Calculated properties

Crystal; Space group; Method; Result; lab value
SnHfBr₆; C2/m, monoclinic; HSE06+D3; "ρ 4.702 g/cc; nearest-neighbor distance averaged over all atoms 2.645 Å; length of lattice vector a 6.972 Å; lattice constant c 6.891 Å; conventional unit-cell parameter β 106.9 °; mean bond length between the Hf site and its 6 nearest neighbours 2.603 Å"; -
copper aluminium diselenide; R3m, rhombohedral; r2SCAN; "ρ 4.727 g/cc; nearest-neighbor distance averaged over all atoms 2.363 Å"; CuAlSe2 (chalcopyrite, I-42d): density 4.69 g/cm³ (298 K)
CePd₂Zn₃; P6/mmm, hexagonal; PBEsol; "ρ 8.925 g/cc; nearest-neighbor distance averaged over all atoms 2.689 Å; length of lattice vector a 5.232 Å; lattice constant c 4.309 Å; mean bond length between the Pd site and its 12 nearest neighbours 2.826 Å"; a = 5.384, c = 4.277 Å (X-ray diffraction)
PdAl₂F₈; C2/m, monoclinic; rev-vdW-DF2; "ρ 3.291 g/cc; nearest-neighbor distance averaged over all atoms 1.731 Å; lattice constant c 5.334 Å; conventional unit-cell parameter β 108.9 °; mean bond length between the Al site and its 4 nearest neighbours 1.715 Å"; -
ReMo₃SSe₇; Pm, monoclinic; r2SCAN+D3(BJ); "ρ 7.300 g/cc; nearest-neighbor distance averaged over all atoms 2.484 Å; length of lattice vector a 5.696 Å; unit cell dimension b 3.264 Å; lattice constant c 12.96 Å; conventional unit-cell parameter β 90.32 °"; -
Pb₄CdTe₅; C2/m, monoclinic; HSE06; "ρ 7.901 g/cc; nearest-neighbor distance averaged over all atoms 3.159 Å; length of lattice vector a 15.06 Å; unit cell dimension b 4.543 Å; lattice constant c 11.12 Å; conventional unit-cell parameter β 119.2 °"; -
Ta3PdIr2; P4/mmm; r2SCAN; "ρ 17.95 g/cc; nearest-neighbor distance averaged over all atoms 2.788 Å; length of lattice vector a 2.844 Å; lattice constant c 11.82 Å; mean bond length between the Ir site and its 12 nearest neighbours 2.807 Å"; -
FeCo₂Ni; P2/m, monoclinic; PBEsol; "ρ 9.120 g/cc; nearest-neighbor distance averaged over all atoms 2.461 Å; length of lattice vector a 4.261 Å; unit cell dimension b 2.464 Å; lattice constant c 4.273 Å; conventional unit-cell parameter β 109.4 °"; -
Sn₄C₅; C2/m, monoclinic; PBEsol; "ρ 6.754 g/cc; nearest-neighbor distance averaged over all atoms 2.220 Å; length of lattice vector a 11.39 Å; unit cell dimension b 3.309 Å; lattice constant c 8.446 Å; conventional unit-cell parameter β 124.3 °"; -
CeIrCoSi₂; C2, monoclinic; PBEsol; "ρ 9.488 g/cc; nearest-neighbor distance averaged over all atoms 2.446 Å; length of lattice vector a 5.650 Å; unit cell dimension b 16.85 Å; lattice constant c 5.686 Å; conventional unit-cell parameter β 119.8 °"; -
SnHg2STe2; P-3m1; r2SCAN; "ρ 8.349 g/cc; nearest-neighbor distance averaged over all atoms 2.942 Å; length of lattice vector a 4.239 Å; lattice constant c 10.32 Å; mean bond length between the Hg site and its 6 nearest neighbours 2.969 Å"; -
TaWB; P4/mbm, tetragonal; PBEsol; "ρ 16.31 g/cc; nearest-neighbor distance averaged over all atoms 2.305 Å; length of lattice vector a 5.617 Å; lattice constant c 4.848 Å; mean bond length between the Ta site and its 15 nearest neighbours 2.821 Å"; -
HfZrTaNbSn2; Ama2; r2SCAN; "ρ 10.28 g/cc; nearest-neighbor distance averaged over all atoms 2.893 Å; length of lattice vector a 5.737 Å; unit cell dimension b 5.733 Å; lattice constant c 15.34 Å"; -
C10H8N2O2; P21/c; rVV10; "ρ 1.470 g/cc; nearest-neighbor distance averaged over all atoms 1.214 Å; length of lattice vector a 7.391 Å; unit cell dimension b 6.708 Å; lattice constant c 9.065 Å; conventional unit-cell parameter β 108.9 °"; -
Hf₃O; P-31c, trigonal; r2SCAN; "ρ 13.49 g/cc; nearest-neighbor distance averaged over all atoms 2.272 Å; length of lattice vector a 5.556 Å; lattice constant c 10.16 Å; mean bond length between the Hf site and its 2 nearest neighbours 2.273 Å"; -
Cu₅Hg; Cmmm, orthorhombic; PBEsol; "ρ 11.21 g/cc; nearest-neighbor distance averaged over all atoms 2.545 Å; length of lattice vector a 3.716 Å; unit cell dimension b 11.08 Å; lattice constant c 3.730 Å; mean first-shell distance at the Cu site 2.745 Å"; -
Na₄CdZnSn₂; C2/m, monoclinic; PBEsol; "ρ 3.959 g/cc; nearest-neighbor distance averaged over all atoms 2.961 Å; length of lattice vector a 7.862 Å; unit cell dimension b 9.520 Å; lattice constant c 5.686 Å; conventional unit-cell parameter β 91.49 °"; -
TaCoIrNi; Pmmm, orthorhombic; PBEsol; "ρ 15.88 g/cc; nearest-neighbor distance averaged over all atoms 2.605 Å; length of lattice vector a 3.670 Å; unit cell dimension b 3.698 Å; lattice constant c 3.780 Å; mean bond length between the Co site and its 12 nearest neighbours 2.628 Å"; -
Ga₄B₃N₇; R3, rhombohedral; HSE06; "ρ 5.588 g/cc; nearest-neighbor distance averaged over all atoms 1.673 Å; length of lattice vector a 7.700 Å; lattice constant c 7.107 Å; mean first-shell distance at the N site 1.654 Å"; -
Pd₃WSe₅; R3, rhombohedral; r2SCAN; "ρ 8.621 g/cc; nearest-neighbor distance averaged over all atoms 2.485 Å; length of lattice vector a 6.646 Å; lattice constant c 13.57 Å; mean bond length between the W site and its 3 nearest neighbours 2.393 Å"; -
Li₂InGa₄; C2/m, monoclinic; PBEsol; "ρ 5.402 g/cc; nearest-neighbor distance averaged over all atoms 2.616 Å; length of lattice vector a 9.708 Å; unit cell dimension b 5.642 Å; lattice constant c 5.444 Å; conventional unit-cell parameter β 122.8 °"; -
Ta₂NbS₆; P-31m, trigonal; rev-vdW-DF2; "ρ 6.258 g/cc; nearest-neighbor distance averaged over all atoms 2.473 Å; length of lattice vector a 5.804 Å; lattice constant c 5.886 Å; mean bond length between the Nb site and its 6 nearest neighbours 2.485 Å"; -
Ba2Ca2PBiS; I4mm; HSE06; "ρ 4.410 g/cc; nearest-neighbor distance averaged over all atoms 2.969 Å; length of lattice vector a 5.182 Å; lattice constant c 17.58 Å; mean bond length between the P site and its 9 nearest neighbours 3.518 Å"; -
C₁₈H₁₂AuS₁₂; P-1, triclinic; r2SCAN+D3(BJ); "ρ 2.461 g/cc; nearest-neighbor distance averaged over all atoms 1.375 Å; length of lattice vector a 6.374 Å; unit cell dimension b 7.338 Å; lattice constant c 12.11 Å; mean bond length between the Au site and its 4 nearest neighbours 2.359 Å"; a = 6.413, b = 7.551, c = 12.154 Å (synchrotron X-ray powder diffraction, on the paper's own axes)